Computed values

PBEsol predicts that Pd2Si (P-62m) (-2.4% uniaxial strain along [1-100]) has a density of states within about 0.2 eV of the Fermi energy of 0.210 states/eV per atom, an energy relative to the unstrained structure of 2.746 meV per atom and a uniaxial stress (tension positive) of -2.609 GPa.
revTPSS gives ordered Cd0.5Mg0.5CS3 (R-3) (-0.5% biaxial strain in the (0001) plane) a conduction-band effective mass of 0.51 m_0.
PBEsol predicts that Al2GaN3 (P3m1) (+1.5% biaxial strain in the (10-10) plane, other dimensions held) has a mean nearest-neighbor separation of 1.918 Å, a shortest bond length from N to its first coordination sphere of 1.910 Å and a longest N–X distance (X = first-shell neighbor) of 1.980 Å.
PBEsol gives wurtzite AlP (P63mc) a calculated band-gap energy of 1.82 eV. As measured, AlP (zincblende, F-43m) has a band gap of 2.52 eV (300 K, indirect).
GFN1-xTB (tight binding) predicts that SnSi3C2Ge2 (Cm) has a lowest Γ-point phonon frequency excluding acoustic modes (imaginary reported as negative) of 73.73 cm⁻¹.
PBEsol gives 4H-Cu an atomic volume of 11.4 A^3/atom. When Cu (Fm-3m) is measured, the volume is 11.49 Å³/atom (180 K, diffraction).
PBE+D3(BJ) predicts that NiPS3 (C2/m) (+2.25% shear strain between [100] and [010]) has a mean nearest-neighbor separation of 2.110 Å, a shortest bond length from S to its first coordination sphere of 2.034 Å and a longest S–X distance (X = first-shell neighbor) of 2.042 Å.
HSE06@PBE gives AlGa2P2As (Imm2) a calculated band-gap energy of 2.23 eV.
PBE gives PtTaGe (P4/nmm) a mass density of 14.27 g/cm3, a mean nearest-neighbor separation of 2.638 Å, a unit-cell parameter a of 3.956 Å, a c of 6.675 Å and an average Pt-site bond length (9 nearest neighbors) of 2.775 Å.
LDA gives TaVO5 (Pmm2) (+1.5% shear strain between [010] and [001]) a reciprocal of the direction-averaged inverse hole effective mass of 2.309 m_0.
r2SCAN predicts that Al2Y5LaO12 (Cm) (+3.38% shear strain between [001] and [010]) has an energy relative to the unstrained structure of 2.807 meV per atom and a shear stress τ of 1.962 GPa.
MACE-MPA-0 (machine-learned potential) gives ScB2Sb3 (P-6m2) (remark: doubtful: it includes the strain energy of another functional's geometry) an enthalpy of formation of 0.40 eV/atom.
PBEsol predicts that ordered Mg0.75Cd0.25Te (P-43m) has a calculated band-gap energy of 1.66 eV. As measured, Mg0.75Cd0.25Te (alloy, F-43m) has a band gap of 2.8 eV (film).
PET-OMAD-S+D3(BJ) (machine-learned potential) predicts that Mo4S3Se4Te (Pm) has an atomic volume of 18.2 A^3/atom.
TASK predicts that ordered Si0.5Ge2.5N4 (I-4) has a conduction-band effective mass of 0.28 m_0.
PBE gives zinc-blende CdTe (-4.5% uniaxial strain along [111]) a unit-cell parameter a of 6.579 Å, a mass density of 5.611 g/cm3, a mean nearest-neighbor separation of 2.827 Å, a shortest bond length from Te to its first coordination sphere of 2.827 Å, a longest Te–X distance (X = first-shell neighbor) of 2.858 Å and a mean ε_trans of 1.306 %. When unstrained CdTe (cubic, F-43m) is measured, a = 6.481 Å and the density is 5.86 g/cm³.